First-principles data

formula	symmetry	system	theory	remark	result	lab value
orthorhombic manganese aluminum germanide	Pmmn, #59	spins parallel	HISS	-	electronic density of states near the Fermi level (within about 0.4 eV) 0.290 states/eV per atom; spin polarization near the Fermi level -37.05 %; largest local magnetic moment (spin contribution) 3.446 μB	MnAlGe (P4/nmm): ordered moment 1.4 μB (powder, for Mn, neutron diffraction)
orthorhombic Cd₂SnMgO₄	Imm2, #44	-	r²SCAN	-	crystal density 5.266 g cm⁻³; mean nearest-neighbour (NN) spacing 2.084 Å; lattice constant a 5.704 Å; cell parameter along the b axis 5.861 Å; unit cell dimension c 8.145 Å; average distance from the Mg site to its 4 nearest neighbors 2.006 Å	-
monoclinic Cr₄CP₃	C2, #5	at 12 GPa	r²SCAN	-	average volume per atom 10 Å^3/atom	-
monoclinic KO₃Cl	-	-	GGA-PBEsol	-	total (electronic + ionic) dielectric constant 5	static permittivity 5.1 (295 K, dielectric measurement at 2 MHz)
Li2NiBr5	Cm	+1.6% biaxial strain in the (010) plane, other dimensions held	HSE12	-	magnetic moment 0.0 μB/atom	-
monoclinic C₂₀H₈N₂S₄	P2₁/c, #14	at 1 GPa	rVV10	-	average volume per atom 11 Å^3/atom	C20H8N2S4 (P21/c) at ambient pressure: volume 11.75 Å³/atom (173 K, diffraction)
Rb2K2CdP2	R-3m	-	GGA-PBEsol	without LO-TO splitting	highest Γ-point phonon frequency 341 1/cm	-
tetragonal Sc₄Si₂N	I4/mmm, #139	-	HSE	-	calculated energy band gap 0.0 eV	-
trigonal RbInBiH	P3m1, #156	-	SG4	-	average volume per atom 30 Å^3/atom	-
cubic Zr₄Rh₄SbAs₃	P4̄3m, #215	-2.25% uniaxial strain along [001]	GGA-PBEsol	-	average volume per atom 19 Å^3/atom	-
trigonal Al₃B₃N₄P₂	P3m1, #156	-	LDA	-	electronic density of states near the Fermi level (within about 0.4 eV) 0.095 states/eV per atom	-
monoclinic Ag₂SiSe₃	Cc, #9	at 6 GPa	GGA-PBEsol	-	average volume per atom 20 Å^3/atom	-
orthorhombic SnCl₃Br	Pmn2₁, #31	-	HSE06+D3	-	calculated minimum direct band gap 4.601 eV; m_h* (harmonic average over directions) 2.567 m0	-
trigonal Hf₂NbSe₂Te₄	P3m1, #156	+4.5% biaxial strain in the (0001) plane, other dimensions held	rev-vdW-DF2	-	calculated energy band gap 0.0 eV	-
tetragonal Mn₃CoAl₄	P4/mmm, #123	-	GGA-PBEsol	-	calculated energy band gap 0.0 eV	-
monoclinic GdY₃Sc₄O₁₂	Pm, #6	-	SevenNet-0 (machine-learned potential)	-	average volume per atom 13 Å^3/atom	-